compound, symmetry, system, functional, remark, result, observed
Ba1 Ni1 O2, No. 11, -, r²SCAN+U, -, largest atomic magnetic moment 1.56 μ_B; volume magnetization μ_0M 0.35 T, -
OsCl4, I4/mmm, -, r²SCAN+rVV10, -, largest atomic magnetic moment 1.64 μ_B; volume magnetization μ_0M 0.00 T; abs((N_↑ − N_↓)/(N_↑ + N_↓)) at E_F 0.0 %; energy change from FM to the most stable non-FM ordering -25.2 meV per magnetic atom, -
Mg1 N2 V1, No. 166, -, r2SCAN, -, largest atomic magnetic moment 0.83 μ_B; volume magnetization μ_0M 0.00 T; abs((N_↑ − N_↓)/(N_↑ + N_↓)) at E_F 0.0 %; energy change from FM to the most stable non-FM ordering -8 meV per magnetic atom, -
ordered NaCd0.5Zn0.5Sb, No. 11, -, PBE, -, calculated minimum direct energy gap 0.11 eV, -
cubic ThTaN3, -, -, r²SCAN+rVV10, -, net magnetic moment μ 0.0 Bohr magnetons per atom, -
Cu1 K1 Te1, No. 194, -, r2SCAN, -, E_f -0.7 eV/atom, -
As1 Ir1 Te1, No. 29, -, r2SCAN, -, mass per unit volume 10.96 g/cm^3; ΔE vs. competing phases -51 meV per atom; cohesion energy 4.59 eV/atom, "As1 Ir1 Te1 (pyrite type, Pa-3): density 11.19 g/cm³ (298 K, X-ray density)"
Cr1 F2 O1, No. 141, -, r²SCAN+U, the magnetic order is undecided, net magnetic moment μ 0.5 Bohr magnetons per atom, -
Cr1 O5 V2, No. 9, -, r2SCAN, -, largest atomic magnetic moment 2.43 μ_B; volume magnetization μ_0M 0.87 T; abs((N_↑ − N_↓)/(N_↑ + N_↓)) at E_F 100 %; energy change from FM to the most stable non-FM ordering 24 meV per magnetic atom, -
NaAcO2, I41/amd, -, r2SCAN, -, net magnetic moment μ 0.0 Bohr magnetons per atom, -
O4 Pb2 Si1, No. 5, -, r²SCAN+rVV10, -, mass per unit volume 6.22 g/cm^3; cohesion energy 5.21 eV/atom, O4 Pb2 Si1 (monoclinic): density 7.6 g/cm³ (298 K)
B6 Co2 Y1, No. 51, -, PBE, -, atomic volume 9 Å^3/atom, -
MgRhF6, R-3, -, r2SCAN, -, B_0 34 GPa, -
ordered PdI0.5Br0.5Cl, No. 7, -, r²SCAN+rVV10, -, exfoliation energy (E_exf) 18.6 meV/Å^2, -
Bi1 Sb1 Te2 Tl1, No. 166, -, r²SCAN+rVV10, -, E_f -0.2 eV/atom, -
ScIrSi, P213, -, PBE, -, mass per unit volume 7.97 g/cm^3; ΔE vs. competing phases 306 meV per atom; cohesion energy 6.18 eV/atom; density of states at the Fermi energy 0.30 per eV per atom, -
Sr2SnMoO6, P21/c, -, r²SCAN+U, the magnetic order is undecided, net magnetic moment μ 0.2 Bohr magnetons per atom, -
BaBiO2I, Cmcm, -, G0W0 with the Bethe-Salpeter equation (from r²SCAN), "estimated for the indirect exciton, with the direct one at 4.05 eV", calculated optical bandgap at the G0W0/BSE level 3.80 eV, -
F8 Mn1 Sb1, No. 2, -, r²SCAN+U+rVV10, -, atomic volume 13 Å^3/atom, -
B4 Ga2 O11 Sr2, No. 2, -, r2SCAN, -, atomic volume 11 Å^3/atom, -
cotunnite-type CaCl2, No. 62, -, r²SCAN+rVV10, -, atomic volume 23 Å^3/atom, CaCl2 (Pnnm): volume 28.09 Å³/atom (diffraction)
Cu2 Mg1 O8 P2, No. 1, -, r2SCAN, -, mass per unit volume 3.98 g/cm^3; ΔE vs. competing phases 4 meV per atom; cohesion energy 5.06 eV/atom, -
NbMoBr6, P-31m, -, r²SCAN+U+rVV10, -, atomic volume 29 Å^3/atom, -
Lu1 Pt1, No. 225, -, r2SCAN, -, E_f -1.2 eV/atom, "Lu1 Pt1 (Pnma): formation enthalpy -236.8 kJ/mol (298 K, high temperature calorimetry)"
Bi1 I1 Li2 O2, No. 25, -, r²SCAN+rVV10, -, net magnetic moment μ 0.0 Bohr magnetons per atom, -
cubic Na2WO4, -, compare: elements, RPBE, -, volume calculated with the RPBE functional 14.94 Å^3/atom; ΔE_f (RPBE) -2.080 eV/atom, "volume 13.59 Å³/atom (298 K, diffraction), formation enthalpy -1542 kJ/mol, or -2.283 eV/atom (298 K, Kubaschewski's thermochemical tables)"
La1 O4 Ta1, No. 13, -, r2SCAN, -, G 63 GPa; elastic modulus (E) 165 GPa, -
NiMnAl2O6, R3, -, r²SCAN+U, -, calculated minimum direct energy gap 2.94 eV, -
SmNi3Sn2, P6/mmm, -, PBE, -, atomic volume 18 Å^3/atom, -
F6 Sc1 Tl3, No. 14, -, PBE0, -, calculated minimum direct energy gap 6.04 eV; calculated E_g (with SOC) 5.70 eV; mass per unit volume 6.43 g/cm^3; ΔE vs. competing phases -4 meV per atom, -
RbTlS, P63/mmc, -, HSEsol, -, calculated minimum direct energy gap 2.38 eV; mass per unit volume 6.14 g/cm^3, -
Cl9 P1, No. 129, -, r²SCAN+D4, -, net magnetic moment μ 0.0 Bohr magnetons per atom, -